Computed values

DFT (PBEsol) gives the (010) surface of InAlSc4N6 (Cmmm, no. 65) (t_film = 20.2 Å) an electron affinity χ of 3.52 eV. PBE+U predicts that the (010) surface of Li2FeCoO4 (C2/m) (4.2 Å film) has an electron affinity χ of 4.24 eV. revPBE gives the (001) surface of alpha-cristobalite GeO2 (P41212) (7.3 Å film) an electron affinity χ of 5.40 eV. DFT (r2SCAN) gives a sheet of As4S2OSe3 (remark: doubtful) an electron affinity χ of 4.25 eV. PW91 gives the (11-20) surface of InBNP (P3m1, no. 156) (t_film = 6.8 Å) an electron affinity χ of 4.28 eV. DFT (PBEsol) gives the (10-10) surface of wurtzite gallium nitride (t_film = 8.3 Å) an electron affinity χ of 4.08 eV. In experiments on it, the electron affinity is 4.06 eV ((10-10) face, scanning tunnelling spectroscopy in vacuum). DFT (PBEsol) predicts that a sheet of SnSb2Te4 (under +1% of biaxial strain in its plane) has an electron affinity χ of 4.43 eV. DFT (PBE) gives the (010) surface of Ti2SiTe6 (C2/m) (3.6 Å film) an electron affinity χ of 4.72 eV. DFT (PBE) predicts that a (110) film of InAs (about 11 Å thick) has an electron affinity χ of 4.16 eV. PBE+D3 predicts that the (110) surface of RbCs2I3 (I4/mmm, no. 139) (t_film = 7.5 Å) has an electron affinity χ of 1.40 eV. HSE06@PBE predicts that the (100) surface of cesium strontium bromide (Pnma, no. 62) (t_film = 8.4 Å) has an electron affinity χ of 2.06 eV. DFT (PBEsol) gives the (001) surface of pseudobrookite-type magnesium dititanate (t_film = 15.2 Å) an electron affinity χ of 4.06 eV. DFT (PBEsol) predicts that the (10-10) surface of GaScN2 (R-3m, no. 166) (t_film = 4.5 Å) has an electron affinity χ of 3.02 eV. DFT (PBE) predicts that the (010) surface of Ge3SSeTe (Cm, no. 8) (t_film = 4.0 Å) has an electron affinity χ of 4.09 eV. revPBE+D3 predicts that a two-dimensional structure of ZnMgCd2Cl8 has an electron affinity χ of 3.66 eV. RPBE predicts that the (10-10) surface of MgS (P63mc) (6.9 Å film) has an electron affinity χ of 2.75 eV. r2SCAN+D3(BJ) predicts that a two-dimensional structure of SnSSe (C2/m, no. 12) (3 monolayers) has an electron affinity χ of 5.22 eV. RPBE predicts that the (0001) surface of beta-Si3N4 (P63/m) (7.2 Å film) has an electron affinity χ of 3.61 eV. As measured, Si3N4 (amorphous) has an electron affinity of 2.1 eV. DFT (PBE) predicts that a sheet of In2SeS (P3m1) (2 layers) has an electron affinity χ of 4.49 eV. WC predicts that the (010) surface of CdSbS2Br (C2/m, no. 12) (t_film = 3.9 Å) has an electron affinity χ of 3.77 eV. PBE+D3(BJ) predicts that the (110) surface of stishovite (SiO2) (P42/mnm) (5.9 Å film) has an electron affinity χ of 3.79 eV. Measurements on SiO2 (amorphous) find an electron affinity of 0.9 eV (298 K). DFT (r2SCAN) predicts that the (010) surface of Al3AsSb2 (Imm2, no. 44) (t_film = 6.4 Å) has an electron affinity χ of 4.96 eV. DFT (LDA) predicts that a sheet of TiS3 (P21/m) (1 layer) has an electron affinity χ of 5.41 eV. DFT (PBEsol) predicts that the (11-20) surface of CuGaS2 (P3m1) (7.5 Å film) has an electron affinity χ of 4.18 eV.